formula  symmetry  system  functional  remark  formation energy [eV per atom]  measured
TlGaPAs  Pmm2  -  MACE-MPA-0 (machine-learned potential)  -  -0.08  -
monoclinic GeSn2N4  P2_1/m, no. 11  -  SevenNet-l3i5 (machine-learned potential)  -  0.17  -
WAsI  P-6m2  -  rev-vdW-DF2  -  0.32  -
Ag2Cu3Se4  P-43m  -  PBEsol+D3(BJ)  doubtful: it includes the strain energy of another functional's geometry  0.14  -
trigonal ordered W0.25Mo0.75N  P-3m1, no. 164  -  PET-OMat-S (machine-learned potential)  -  -0.41  -
hexagonal WPBr  P-6m2, no. 187  -  LDA  doubtful: it includes the strain energy of another functional's geometry  -0.01  -
trigonal Si6Ge5Sn  P3m1, no. 156  -  PBEsol  -  0.06  -
SrP2V2O8  R-3  -  PBE+U  -  -2.82  -
monoclinic Fe-Zn-Ga compound Fe6ZnGa  P2/m, no. 10  -  LDA  -  0.01  -
monoclinic Ga3Tl3Se5Te  Cm, no. 8  -  PBEsol+D3(BJ)  doubtful: it includes the strain energy of another functional's geometry  -0.30  -
hexagonal tungsten phosphide (WP)  P6_3mc, no. 186  -  RPBE  doubtful: it includes the strain energy of another functional's geometry  0.17  -
CsCl-type TlBr  Pm-3m  -  PBE  -  -0.90  formation enthalpy = -173 kJ/mol (298 K)
H-phase AlTi2N  -  -  PBEsol  -  -1.29  -
orthorhombic ordered ZnS0.5Se0.5  Ima2, no. 46  -  AM05  -  -0.70  -
hexagonal tungsten rhenium selenide (W3ReSe8)  P-6m2, no. 187  -  MACE-MPA-0 (machine-learned potential)  doubtful: it includes the strain energy of another functional's geometry  -0.41  -
Ag2PbGeS4  Aem2  -  PET-MAD-S 1.6 (machine-learned potential)  -  -0.30  Ag2PbGeS4 (phase not stated): formation enthalpy = -303.6 kJ/mol, or -0.3933 eV/atom (298 K, saturated solid solution based on the compound, extrapolated from 240-290 C, EMF)
tungsten zirconium sulfide (WZrS4)  -  nanosheet  vdW-DF-cx  -  -1.15  -
TiGe3O6  P4/mmm  -  SevenNet-l3i5 (machine-learned potential)  -  -1.51  -
hexagonal ordered Zr0.5Ti0.5S2  P-6m2, no. 187  -  PET-OMAD-S (machine-learned potential)  doubtful: it includes the strain energy of another functional's geometry  -1.30  -
AlNbO4  I41/a  -  PBEsol  doubtful: it includes the strain energy of another functional's geometry  -2.85  -
cubic Pt-In-Sn compound PtInSn  F-43m, no. 216  -  PET-OMat-S (machine-learned potential)  -  -0.49  -
rhombohedral Ag3AsS3  R3c, no. 161  -  PBEsol  -  -0.09  formation enthalpy = -111.3 kJ/mol (powder, 298 K, high-temperature reaction calorimetry)
Al6PAs3Sb2  Cm  -  LDA  doubtful: it includes the strain energy of another functional's geometry  -0.34  -
MoTaAs3  C2/m  -  PBE  -  -0.32  -
rhombohedral MgBa2B6O12  R-3, no. 148  -  SevenNet-0 (machine-learned potential)  -  -2.71  -
rhombohedral Mo-Cu compound MoCu  R-3m, no. 166  -  PBEsol  -  0.34  -
cubic lutetium sulfide (LuS)  F-43m, no. 216  -  PBE  -  -1.49  LuS (Fm-3m): formation enthalpy = -416.6 kJ/mol (powder, 298 K, Knudsen effusion mass spectrometry with Gibbs-Duhem integration)
orthorhombic ordered Zr0.75Ti0.25O2  Pmm2, no. 25  -  r2SCAN  doubtful: it includes the strain energy of another functional's geometry  -3.60  -
tetragonal NbTiCN  P4/mmm, no. 123  -  PET-OMat-S (machine-learned potential)  -  -1.02  -
rhombohedral nickel zirconium titanium oxide (Ni2ZrTiO6)  R3, no. 146  -  PBE  -  -2.16  -
Ga3N2As  I-4m2  -  revPBE  -  -0.05  -
RuCoInAl  P4mm  -  TPSS  doubtful: it includes the strain energy of another functional's geometry  -0.23  -